Q: What does r2SCAN+SOC give for La substituting for Y in Y2IrAl3 (P63/mmc) (1 in 12)?
A: The density of states within about 0.4 eV of the Fermi level is 0.510 states/eV per atom.

Q: What does MACE-MPA-0 (machine-learned potential) give for ordered CsUO3Br0.5Cl0.5 (Pm)?
A: The volume is 25 Å³ per atom.

Task: estimate the vdW-DF2 result for ordered CrGaSe1.5S1.5 (Cm).
Answer: calculated band gap 0.7 eV

Q: What does r2SCAN meta-GGA give for a neutral Al vacancy in Ga5Al2As7 (I-4m2) (28-atom cell, from the pure elements) (remark: doubtful: it includes the strain energy of another functional's geometry)?
A: The formation energy is 4.2 eV.

Q: What does r2SCAN meta-GGA give for the K_Au^× defect in Au3Na2KP2 (R-3m) (supercell size: 32 atoms)?
A: The largest shift of a host atom is 0.722 Å.

Task: estimate the PET-MAD-S 1.6 (machine-learned potential) result for the Zr3C(11-20) surface (R-3m) (8.1 Å thick film).
Answer: surface energy 2.2 J/m²

Q: What does r2SCAN+SOC give for the PtLaGe2(001) surface (Cmcm) (6.6 Å thick film)?
A: The calculated band gap is 0.0 eV.

Task: estimate the PET-MAD-S 1.6 (machine-learned potential) result for TiW2SiC4 (P3m1).
Answer: formation energy 0.1 eV per atom

Task: estimate the HISS+SOC result for the Ba2Se3(110) surface (I41md) (12.8 Å thick film).
Answer: ionization energy 5.4 eV

Task: estimate the r2SCAN+rVV10 result for the Ni2PdCo2(10-11) surface (R-3m) (8.8 Å thick film).
Answer: magnetic moment 1.1 μB per atom

Task: estimate the r2SCAN+D3(BJ) result for an ultrathin sheet of CaC12 (P6/mmm) (number of layers: 1).
Answer: mean distance to the nearest neighbour 1.527 Å, height between the outermost atoms 4.606 Å and lattice constant a 4.286 Å

Q: What does r2SCAN meta-GGA give for the (100) surface of Bi2CuO4 (I4/mmm) (7.8 Å film)?
A: The surface energy is 0.7 J/m².

Task: estimate the HSE06 hybrid DFT result for the Fe(111) surface (Fm-3m) (9.8 Å thick film).
Answer: calculated band gap 0.0 eV
Experiment gives bulk Fe (Im-3m) a band gap of 0 eV (a metal, no gap).

Task: estimate the PET-OMat-S (machine-learned potential) result for Na4Cd4P2BiSb (Pm).
Answer: formation energy -0.3 eV per atom

Q: What does OFR2 give for the (010) surface of Ca2Ga3Al (Cm) (6.7 Å film) (remark: doubtful: it includes the strain energy of another functional's geometry)?
A: The surface energy is 1.0 J/m².

Q: What does HSE12s give for the Ga4CuCo5(110) surface (P4/mmm) (8.0 Å thick film) (remark: doubtful)?
A: The work function is 4.3 eV.

Q: What does GGA-PBEsol give for the In_Si defect in gupeiite (Fe3Si) (12.5% In doping)?
A: The lattice constant a is 5.581 Å, the mean distance from the doped site to its 8 nearest neighbours is 2.526 Å and the change in volume per atom is 2.877 %.

Task: estimate the r2SCAN meta-GGA result for Al2CuNiRu2 (P4mm).
Answer: density of states within about 0.4 eV of the Fermi level 0.869 states/eV per atom

Q: What does WC give for a (110)-oriented film of GaZnMg4 (~12 Å thick, outermost Ga replaced by Si) (remark: doubtful)?
A: The density of states within about 0.2 eV of the Fermi level is 0.352 states/eV per atom.

Q: What does GGA-PBEsol give for the Cu2Nb(10-11) surface (P6/mmm) (10.5 Å thick film)?
A: The surface energy is 2.3 J/m².

Task: estimate the r2SCAN meta-GGA result for the (100) surface of La2SnSe5 (Pbam) (4.0 Å film).
Answer: electron affinity 5.0 eV

Q: What does GGA-PBEsol give for the GaRuZrSc(110) surface (P4mm) (6.9 Å thick film)?
A: The work function is 4.1 eV.

Q: What does HSE06 hybrid DFT give for the (010) surface of Pb4O2SBr2 (C2/m) (8.1 Å film)?
A: The ionization energy is 5.6 eV.

Task: estimate the GGA-PBEsol result for the Ru_Ir defect (5-fold site) in Ir5Ge7 (I4mm) (1-in-15 replacement).
Answer: density of states within about 0.4 eV of the Fermi level 0.408 states/eV per atom